Computed values

AcScWO$_6$ (No. 149); DFT (r2SCAN); minimum optical phonon frequency ω$_{min}$ at the Γ point (imaginary modes negative): 86.68 1/cm; mean clamped-ion dielectric constant: 4.176; directionally averaged long-wavelength refractive index: 2.043; signed birefringence (n$_ε$ − n$_ω$): -0.126
potassium diiodoaurate(I) (No. 12), on the lattice of TlAuI2; DFT (PBEsol); minimum optical phonon frequency ω$_{min}$ at the Γ point (imaginary modes negative): 36.03 1/cm; mean clamped-ion dielectric constant: 4.085; directionally averaged long-wavelength refractive index: 2.021
Cd$_2$Hg$_2$ZnSe$_5$ (No. 160), +2.4% biaxial strain in the (10-10) plane, other dimensions held; DFT (PBEsol); minimum optical phonon frequency ω$_{min}$ at the Γ point (imaginary modes negative): 22.03 1/cm
Zn$_5$TeSe$_4$ (No. 71); MACE-MPA-0 (machine-learned potential); minimum optical phonon frequency ω$_{min}$ at the Γ point (imaginary modes negative): -38.21 1/cm
RuPt$_2$Li (No. 123); DFT (PBEsol); minimum optical phonon frequency ω$_{min}$ at the Γ point (imaginary modes negative): 93.83 1/cm; 300 K lattice-scattering resistivity in the basal plane: 9.655 μΩ-cm; phonon-limited resistivity along the c axis at room temperature: 28.89 μΩ-cm; electron-phonon coupling strength λ: 0.393; mean free path of electrons at room temperature: 6.286 nm
PdCu2 (P-3m1); SevenNet-0 (machine-learned potential); minimum optical phonon frequency ω$_{min}$ at the Γ point (imaginary modes negative): 71.81 1/cm
chalcostibite copper antimony disulphide, +3% uniaxial strain along [100]; DFT (PBEsol); minimum optical phonon frequency ω$_{min}$ at the Γ point (imaginary modes negative): 33.23 1/cm; average lattice thermal conductivity at room temperature: 2.947 W m-1 K-1; average lattice thermal conductivity of the isotopically pure crystal at room temperature: 2.958 W m-1 K-1; vs experimental value: unstrained CuSbS2 (Pnma): thermal conductivity 1.5 W/(m K) (300 K)
ScPt$_2$Ni (No. 123); DFT (PBEsol); minimum optical phonon frequency ω$_{min}$ at the Γ point (imaginary modes negative): 114.4 1/cm